Calculated properties

Hf2W3Mn (R-3m) by DFT (PBEsol) => volume 16.8 Å3/atom
Ag₂Zn₂TeO₆ (C2/m, no. 12), pressurized to 4 GPa by DFT (r2SCAN) => volume 12.9 Å3/atom
Ti₃Cu (Fm-3m, no. 225) by MACE-MPA-0 (machine-learned potential) => volume 15.7 Å3/atom [lab value: Ti3Cu (P4/mmm): volume 15.53 Å³/atom (diffraction)]
ZnHg₃Se₂Te₂ (Cmm2, no. 35) by hybrid DFT (HSE06) => volume 30.6 Å3/atom
AlInO2Cl2 (Pmm2) by DFT (LDA) => volume 16.4 Å3/atom
Si₃Ge₂Sn (I-4m2, no. 119), ε_[001] = -2.4%, uniaxial by vdW-DF3-opt2 => volume 23.1 Å3/atom
sudovikovite (platinum diselenide), ε_[11-20] = +1%, uniaxial by vdW-DF2 => volume 25.1 Å3/atom [lab value: unstrained PtSe2 (P-3m1): volume 20.18 Å³/atom (diffraction)]
Ba₂ZrTaO₆ (P4/mmm, no. 123) by MACE-MPA-0 (machine-learned potential) => volume 14.8 Å3/atom